- AgCu2Al2 in R3m, rhombohedral: EAM (force field) incompressibility 113 GPa
- Ba2AlTaO6 in P4/mmm, -2% biaxial strain in the (001) plane: HSE06@PBE calculated E_gap 2.79 eV
- In6AlP4As3 in R3m: GGA-PBEsol cell volume per atom 25.8 Å³/atom
- TaTiRe2 in P2/m, monoclinic: rev-vdW-DF2 N(E) within ~0.2 eV of E_F 0.527 states/eV per atom, average band velocity magnitude at E_F 5.236 10⁵ m/s
- As, free-standing 2D crystal, uniaxial ΔL/L_0 = +1% along the in-plane direction orthogonal to a shortest lattice vector: LDA electron affinity 4.10 eV
- γ-TiAl in P4/mmm, tetragonal: GGA-PBE calculated E_gap 0.00 eV; vs measured: TiAl (phase not stated): band gap = 0 eV (metallic, no gap)
- ordered Mg0.25Cd0.5Zn0.25O in P3m1, trigonal: r²SCAN calculated min. direct gap 0.530 eV
- ordered Hg0.5Zn0.5Te in P3m1, trigonal: PET-OMat-S (machine-learned potential) (remark: without LO-TO splitting) highest phonon wavenumber at q = 0 (without LO–TO splitting) 161 1/cm
- K3Co2NiF9 in R-3m, rhombohedral: r²SCAN net magnetization 0.53 Bohr magnetons per atom
- CuInW2O8 in P2, monoclinic: WC (remark: doubtful) hole effective mass (harmonic mean over directions) 2.859 m₀
- Hf4PtZn in C2/m, monoclinic: PBE+rVV10L N(E) within ~0.2 eV of E_F 0.620 states/eV per atom
- ordered Hf0.5Ti0.5O2 in I-4m2, tetragonal, P = 5 GPa: LDA a-axis lattice constant 3.833 angstrom, c lattice constant 9.805 angstrom, mass density 6.695 g/cm³, mean nearest-neighbour distance 1.948 angstrom, minimum distance from O to its nearest neighbors 1.938 angstrom, longest O bond length in the first coordination shell 2.110 angstrom; vs measured: Hf0.5Ti0.5O2 (Pbcn) at ambient pressure: density = 7.21 g/cm³
- Lu2AuAlSe5 in P3m1, trigonal: rev-vdW-DF2 mass density 7.529 g/cm³, mean nearest-neighbour distance 2.687 angstrom, a-axis lattice constant 3.964 angstrom, c lattice constant 15.71 angstrom, mean bond length between the Lu site and its 6 nearest neighbours 2.816 angstrom
- Sn8S2Se3Te3 in Pmm2: RPBE (remark: doubtful: the gap is so narrow that the bands may be crossed or inverted) calculated min. direct gap 0.267 eV
- Al4Sb3Bi in P-4m2, tetragonal: GGA-PBE (remark: without LO-TO splitting) highest phonon wavenumber at q = 0 (without LO–TO splitting) 322 1/cm
- ordered Hf0.5Zr0.5O2 in Pmmn, orthorhombic: PET-MAD-S 1.6 (machine-learned potential) cell volume per atom 11.2 Å³/atom
- antifluorite K2Se in Fm-3m, cubic: GGA-PBEsol cell volume per atom 36.9 Å³/atom; vs measured: volume = 37.69 Å³/atom (diffraction)
- ordered PtSi0.25Ge0.75 in I4mm, tetragonal: GGA-PBE cell volume per atom 16.0 Å³/atom
- Li2CoV3O10 in Pm, monoclinic: PBE+U calculated band gap on the k-point mesh, which may exceed the true gap (0 if below 0.1 eV) 1.04 eV
- BiTaC2 in P63mc, hexagonal: GGA-PBE (remark: doubtful) N(E) within ~0.2 eV of E_F 0.208 states/eV per atom
- CaCoNiP2 in I-4m2, tetragonal: AM05 net magnetization 0.11 Bohr magnetons per atom
- ordered GaTe0.75S0.25 in P3m1, trigonal: PBE+D3(BJ) (remark: doubtful) CBM effective mass 0.19 m₀
- ZrNiSi2 in Pmn21, orthorhombic, -1.5% axial strain in the [001] direction: GGA-PBE cell volume per atom 14.4 Å³/atom
- PdNiAg2 in Pmmm, orthorhombic, (010) plane strained biaxially by +1.6%: GGA-PBE longest Ag bond length in the first coordination shell 2.949 angstrom, perpendicular strain ε_⊥ along the (010) normal -2.481 %
- ordered As2S1.5Se1.5, free-standing 2D crystal, under an in-plane biaxial strain of +2%: GLLB-SC calculated E_gap 1.46 eV
- AlTaO4 in P-4m2, tetragonal: GW (G₀W₀@PBE) calculated min. direct gap 4.636 eV
- Ni9GaAl2 in P4/mmm, tetragonal: LDA a-axis lattice constant 3.486 angstrom, c lattice constant 10.46 angstrom, mass density 8.514 g/cm³, mean nearest-neighbour distance 2.464 angstrom, minimum distance from Ga to its nearest neighbors 2.465 angstrom, longest Ga bond length in the first coordination shell 2.468 angstrom
- ordered Si0.5Ge0.5 in P3m1, trigonal: r²SCAN cell volume per atom 21.5 Å³/atom
- ordered ZnSn0.5Si0.5O3 in R3, rhombohedral: rigid-ion Morse (force field) minimum optical phonon frequency ω_min at the Γ point (imaginary modes negative) 135.2 1/cm
- KTaO3 in Pm-3m, cubic, -4.5% strain along the [111] axis, no transverse cell relaxation: r²SCAN (remark: doubtful) hole effective mass (harmonic mean over directions) 1.444 m₀
- β-Fe2PO5, P = 2.5 GPa: SevenNet-l3i5 (machine-learned potential) cell volume per atom 11.4 Å³/atom; vs measured: Fe2PO5 (I41/amd) at ambient pressure: volume = 11.13 Å³/atom (17 K, diffraction)
- NaTl-type LiCd: PET-OMAD-S (machine-learned potential) G_VRH 17.38 GPa, modulus of elasticity (Hill average) 45.77 GPa, C11 49.00 GPa, C12 38.01 GPa, C44 35.67 GPa, Poisson's ratio ν_H in the Hill approximation 0.317